Within G0W0 from r²SCAN, MgSb2Te4 [R-3m] is found to have a calculated E_g^QP (G₀W₀) of 0.86 eV. Within G0W0 from r²SCAN, KAlF4 [P21/m] is found to have a calculated E_g^QP (G₀W₀) of 12.42 eV. chalcopyrite LiGaTe2 [I-42d] (atoms: as cut) was studied in G0W0 from r²SCAN, where its calculated E_g^QP (G₀W₀) equals 2.96 eV. Measurements on LiGaTe2 (I-42d) find a band gap of 2.31 eV (chalcopyrite). Within G0W0 from r²SCAN, PbSb2O6-type CaSb2O6 [P-31m] is found to have a calculated E_g^QP (G₀W₀) of 5.59 eV. When it is measured, the band gap is 5.0 eV (powder, optical). thortveitite-type indium disilicate was studied in G0W0 from r²SCAN, where its calculated E_g^QP (G₀W₀) equals 5.75 eV. HgGa2S2 [R-3m] was studied in G0W0 from r²SCAN, where its calculated E_g^QP (G₀W₀) equals 2.39 eV. triclinic B6 Ge2 O16 Sr3 [P-1] was studied in G0W0 from r²SCAN, where its calculated E_g^QP (G₀W₀) equals 8.08 eV. alpha-soda ash was studied in G0W0 from r²SCAN, where its calculated E_g^QP (G₀W₀) equals 7.22 eV.